DFT results

GeMgNi₄ in P6̄m2 (at 10 GPa) was studied in PET-OMat-S (machine-learned potential), where its volume equals 11.4 Å³ per atom.

WTiO4 in Pmn21 (at 8 GPa) was studied in MACE-MPA-0 (machine-learned potential) (remark: doubtful: it relaxed to a cell whose proportions differ from the given one's by over 8%), where its volume equals 11.1 Å³ per atom.

Ge₂N₈Si₃Sn in C2 (+1% biaxial strain in the (001) plane) was studied in DFT (PBEsol), where its mean electron mass equals 0.30 electron masses.

Within TPSS, TaMo7 in C2/m (at 16 GPa) is found to have a density of states within about 0.2 eV of the Fermi level of 0.529 states/eV per atom.

Within MACE-MPA-0 (machine-learned potential), Mn₂Si₂Sm in I4/mmm (-3% biaxial strain in the (001) plane, other dimensions held) is found to have an energy relative to the unstrained cell of 22.58 meV/atom and a mean in-plane stress, positive in tension of -7.988 GPa.

O₈Ti₂VW in C222 was studied in SCAN, where its density of states within about 0.4 eV of the Fermi level equals 0.337 states/eV per atom, its spin polarisation near the Fermi level equals 53.69 % and its largest spin moment on one atom equals 1.971 μB.

Al4PSb2As in Pmm2 was studied in DFT (r2SCAN), where its volume equals 25.4 Å³ per atom.

Experiment gives unstrained Na6Sn2Zn (C2/m) a volume of 28.26 Å³/atom (293 K, diffraction). Na₆Sn₂Zn in C2/m (-2.4% biaxial strain in the (010) plane) was studied in DFT (PBEsol), where its volume equals 26.4 Å³ per atom.